DFT results

compound & space group & theory & remark & magnetic moment [Bohr magnetons per atom] & measured \\
\hline
alpha-calcium & - & OFR2 & - & 0.00 & - \\
Co2Si & Pnma & RPBE & - & 0.29 & - \\
orthorhombic CePt & Cmcm, No. 63 & revPBE & - & 0.34 & - \\
orthorhombic gadolinium aluminate & - & rev-vdW-DF2 & in its own antiferromagnetic order & 0.00 & - \\
cubic Ni2SiO4 (nickel orthosilicate) & Fd-3m, No. 227 & DFT-HSE06 & in its own antiferromagnetic order & 0.00 & - \\
rhombohedral LuFe2O4 & R-3m, No. 166 & rVV10 & in its own antiferromagnetic order & 0.00 & net moment 0.414 μB/atom (a saturated moment, from the magnetisation) \\
trigonal TiBr2 (titanium dibromide) & P-3m1, No. 164 & optB86b-vdW & in its own antiferromagnetic order & 0.00 & - \\
rutile osmium dioxide & - & HSEsol & in its own antiferromagnetic order & 0.00 & - \\
trigonal SrMn2As2 & P-3m1, No. 164 & revPBE & in its own antiferromagnetic order & 0.00 & - \\
hexagonal V2GeC & P63/mmc, No. 194 & BEEF-vdW & - & 0.00 & - \\
rock-salt europium sulfide & - & optB86b-vdW & - & 3.48 & saturation moment per atom 3.5 μB (NaCl type, low temperature) \\
cubic Ni2MnIn & Fm-3m, No. 225 & optB88-vdW & - & 1.04 & saturation moment per atom 1.11 μB (L2_1) \\